Simulation summary

PtCoNi4 in Pmmm
functional: DFT (r2SCAN)
magnetic moment per atom: 0.87 μB/atom

Ti4RuAu in P4/mmm
functional: DFT (PBEsol)
DOS within ~0.2 eV of EF: 0.637 states/eV per atom

L10 NiFe in P4/mmm
functional: DFT (r2SCAN)
remark: not the ground state
magnetic moment per atom: 0.04 μB/atom
lab value: Fe0.5Ni0.5 (alloy, Fm-3m): saturation moment per atom = 1.65 μB (magnetisation)

MgCo6GaC2 in Fm-3m, +3% [111] uniaxial strain
functional: BEEF-vdW
DOS within ~0.2 eV of EF: 0.664 states/eV per atom
degree of spin polarisation around EF: -41.16 %
largest single-site spin moment (m_max): 0.222 Bohr magnetons